First-principles data

Formula & Symmetry & Functional & Remark & Energy of formation [eV/atom] & measured \\
\hline
LaPtAsO & P4/nmm & LDA & - & -2.0 & - \\
Pb$_{3}$P$_{4}$ & P-43m & PET-OMAD-S (machine-learned potential) & - & 0.4 & - \\
Mg$_{2}$NaInSe$_{4}$ & Cm & PET-MAD-S 1.6 (machine-learned potential) & - & -1.2 & - \\
Cd$_{5}$HgTe$_{6}$ & P3m1 & PBEsol+D3 & doubtful: it includes the strain energy of another functional's geometry & -0.3 & - \\
ZrSc3Mo6Cr2 & R3m & AM05 & doubtful: it includes the strain energy of another functional's geometry & 0.0 & - \\
Fe6BSiGe & P-6 & r2SCAN-L & doubtful: it includes the strain energy of another functional's geometry & -0.2 & - \\
NaSr$_{2}$InI$_{5}$Br & P1 & PBEsol & - & -1.6 & - \\
CuAu-ordered InCuS2 & P-4m2 & optB88-vdW & - & -0.7 & InCuS2 (I-42d): formation enthalpy -222 kJ/mol (give or take 0.034, from 902 to 1,110 K, by Knudsen-cell mass spectrometry) \\
TaPt$_{2}$ & Immm & PBEsol & - & -0.8 & - \\
Ag$_{2}$PbSiTe$_{4}$ & I-42m & MACE-MPA-0 (machine-learned potential) & - & -0.2 & - \\
Sc$_{2}$InYN$_{4}$ & P4mm & HSE06 & - & -1.4 & - \\
Na$_{5}$H$_{4}$Cl & Immm & r2SCAN+D4 & doubtful: it includes the strain energy of another functional's geometry & -0.6 & - \\